Calculated properties

Formula & Space group & Functional & Remark & Result & lab value \\
\hline
RhIrB & Pnma, no. 62 & r2SCAN meta-GGA & - & volume 12 Å³/atom & - \\
MgBe2Se3 & Cmc21, no. 36 & HSE06 hybrid DFT & - & calculated minimum direct band gap 4.43 eV & - \\
sodium tetrahydroxyborate (NaH4BO4) & Cc, no. 9 & r2SCAN+rVV10 & - & volume 8 Å³/atom & NaH4BO4 (P21/c): volume 8.88 Å³/atom (diffraction) \\
PrCo4B4 & P42/n, no. 86 & DFT (PBE) & 4f moments left out & net magnetic moment μ 0.0 μ_B/atom & - \\
barium cuprate (BaCuO2) & Cmcm, no. 63 & r2SCAN meta-GGA & - & volume 16 Å³/atom & - \\
CsNa2BP2 & I4/mmm, no. 139 & r2SCAN+rVV10 & - & mass per unit volume 2.61 g/cm³; decomposition energy ΔEd (compound minus competing phases) -11 meV atom⁻¹; E_coh per atom 3.27 eV atom⁻¹ & - \\
W2Re5B4 & R-3m, no. 166 & DFT (PBE) & - & mass per unit volume 16.66 g/cm³; decomposition energy ΔEd (compound minus competing phases) 181 meV atom⁻¹; E_coh per atom 7.46 eV atom⁻¹; N(EF) 0.47 per eV per atom & - \\
double perovskite La2MnFeO6 & P21/c, no. 14 & r2SCAN+U & - & mass per unit volume 6.59 g/cm³ & - \\
RhBe2 & P-62m, no. 189 & r2SCAN meta-GGA & - & heat of formation -0.3 eV atom⁻¹ & - \\
mercury telluride (HgTe) & Pnma, no. 62 & HSE06 hybrid DFT & - & calculated band gap Eg 1.1 eV & HgTe (F-43m): band gap 0.0 eV (300 K) \\
RbLi2ScSb2 & P-3m1 & HSE06 hybrid DFT & - & calculated band gap Eg 1.0 eV & - \\
lanthanum oxyselenide (La2O2Se) & C2/m, no. 12 & r2SCAN+D4 & - & mass per unit volume 6.13 g/cm³ & - \\